Task: estimate the PBEsol, with HSE06's band energies result for wurtzite GaN (P6$_3$mc) (carriers: holes).
Answer: percentage of hole resistivity due to acoustic phonon scattering (rounded to the nearest 5%) 40 % and hole density-of-states effective mass (HSE06 bands) 2.07 m0

Task: estimate the r2SCAN result for BSO$_4$F (R3) (remark: without LO-TO splitting).
Answer: maximum zone-center phonon frequency (no LO-TO splitting) 1404 cm⁻¹

Q: What does r2SCAN give for MgZr3C (Pm-3m)?
A: The E$_f$ is -0.41 eV per atom.

Task: estimate the DD-RSH-CAM result for CaScO$_4$B (Pnma).
Answer: calculated DD-RSH-CAM minimum direct gap minus fundamental gap 0.00 eV

Task: estimate the r2SCAN+U result for LiNbO3-type FeInO3 (R3c).
Answer: atomic volume 11.3 A^3/atom
When FeInO3 (P63/mmc) is measured, the volume is 11.67 Å³/atom (296 K, diffraction).

Q: What does r2SCAN give for Al$_2$Nb$_2$ZrHf$_3$ (Pmmm)?
A: The density is 9.25 g/cm3, the decomposition energy ΔE$_d$ (compound minus competing phases) is 56 meV per atom, the cohesive energy E$_c$ is 5.83 eV per atom and the DOS at the Fermi level is 0.70 per eV per atom.

Q: What does r2SCAN+U give for MnNiF$_6$ (R$\bar{3}$)?
A: The atomic volume is 11.5 A^3/atom.

Task: estimate the r2SCAN+U result for BaNiO3 (barium nickel oxide) (Pnma).
Answer: calculated minimum direct band gap 2.02 eV

Task: estimate the r2SCAN result for MoB4 (Immm).
Answer: bulk elastic modulus 288 GPa

Q: What does r2SCAN+rVV10 give for LiHgGaTe3 (C2221)?
A: The density is 5.88 g/cm3, the decomposition energy ΔE$_d$ (compound minus competing phases) is 6 meV per atom and the cohesive energy E$_c$ is 2.68 eV per atom.

Task: estimate the r2SCAN+rVV10 result for PbSrO$_2$ (P2$_1$/m).
Answer: calculated minimum direct band gap 2.77 eV

Q: What does r2SCAN give for Ni2In3SnO8 (C2/m)?
A: The ρλ figure of merit is 42.0 10⁻¹⁶ Ω m², the best-axis resistivity scaling figure of merit ρ$_0$ × λ is 38.4 10⁻¹⁶ Ω m², the ρ × λ (worst-case axis) is 47.6 10⁻¹⁶ Ω m² and the spin polarization P of the electric current (P < 0 for minority spin) is 22 %.

Q: What does DD-RSH-CAM with spin-orbit coupling give for GaBeAsTe (P3m1)?
A: The calculated band-gap energy is 1.56 eV.

Task: estimate the a model fitted to full electron-phonon transport (PBEsol, on bands fitted to HSE06's) result for BeP$_2$ (P2$_1$/c) (carriers: electrons).
Answer: (S²σ)_max for electrons 42 μW/(cm K²)

Q: What does PBEsol give for Pd$_4$Ta$_3$Mg$_3$ (P4/mmm)?
A: The atomic volume is 16.2 A^3/atom.

Task: estimate the r2SCAN+rVV10 result for AgGaTe2 (I-42d).
Answer: density 5.96 g/cm3, decomposition energy ΔE$_d$ (compound minus competing phases) -25 meV per atom and cohesive energy E$_c$ 3.10 eV per atom
In the lab, it shows a density of 6.05 g/cm³ (chalcopyrite, X-ray) and a cohesive energy of 2.81 eV per atom (heat of atomization).